SiC in P-6m2; GFN1-xTB (tight binding); density of electronic states g(E) within roughly 0.2 eV on either side of the Fermi level 0.405 states/eV per atom; mean Fermi speed 5.685 10⁵ m/s; relative total energy (P63mc phase taken as zero) 1350 meV atom⁻¹
Ti2CSn MAX phase; DFT-r2SCAN (remark: doubtful: the k-mesh, or the interpolation on it, may be too coarse); density of electronic states g(E) within roughly 0.2 eV on either side of the Fermi level 0.441 states/eV per atom
Ni2PtMn in Pmmm, -0.5% uniaxial strain parallel to [001]; DFT-PBE; density of electronic states g(E) within roughly 0.2 eV on either side of the Fermi level 1.185 states/eV per atom; mean Fermi speed 2.369 10⁵ m/s; spin polarization near the Fermi level -19.04 %; maximum atom-resolved spin moment 3.502 μB; energy relative to the unstrained structure 0.179 meV atom⁻¹; σ_uniaxial (tensile > 0) -1.145 GPa
TiGeSi in Fdd2, ε_biax = +1.6% in the (001) plane; PW91; density of electronic states g(E) within roughly 0.2 eV on either side of the Fermi level 0.377 states/eV per atom
ordered TaGa0.5Al0.5 in Pmmm, ε_biax = -1.5% in the (001) plane; DFT-PBEsol; density of electronic states g(E) within roughly 0.2 eV on either side of the Fermi level 0.390 states/eV per atom; mean Fermi speed 5.739 10⁵ m/s; energy relative to the unstrained structure 9.383 meV atom⁻¹; mean in-plane normal stress in the tension-positive convention -6.086 GPa
HFeO2 in Cmcm, started as Cmcm; DFT-PBE; density of electronic states g(E) within roughly 0.2 eV on either side of the Fermi level 0.528 states/eV per atom; spin polarization near the Fermi level -46.28 %; maximum atom-resolved spin moment 3.697 μB; vs experimental value: HFeO2 (Pnma): ordered moment 4.45 μB (for Fe, at 15 K, by neutron diffraction, on a powder)
WC in P6_3mc, ε_biax = +1% in the (0001) plane; DFT-PBEsol (remark: doubtful); density of electronic states g(E) within roughly 0.2 eV on either side of the Fermi level 0.418 states/eV per atom
WC-type VN in P-6m2; DFT-PBE (remark: doubtful); density of electronic states g(E) within roughly 0.2 eV on either side of the Fermi level 0.156 states/eV per atom
Pb2ZrNbO6 in P4/mmm, +2.4% uniaxial strain along [100], other dimensions held; DFT-PBEsol; density of electronic states g(E) within roughly 0.2 eV on either side of the Fermi level 0.413 states/eV per atom; energy relative to the unstrained structure 5.024 meV atom⁻¹; σ_uniaxial (tensile > 0) 5.326 GPa
Cd3MnAs2I2 in P3m1, +1% uniaxial strain along [1-100]; DFT-PBEsol (remark: doubtful); density of electronic states g(E) within roughly 0.2 eV on either side of the Fermi level 0.125 states/eV per atom; spin polarization near the Fermi level -44.36 %
W6Mo in R-3, +4.5% biaxial strain in the (0001) plane, other dimensions held; DFT-PBE (remark: doubtful); density of electronic states g(E) within roughly 0.2 eV on either side of the Fermi level 0.470 states/eV per atom
TiLuSi in P4/nmm; revPBE; density of electronic states g(E) within roughly 0.2 eV on either side of the Fermi level 0.882 states/eV per atom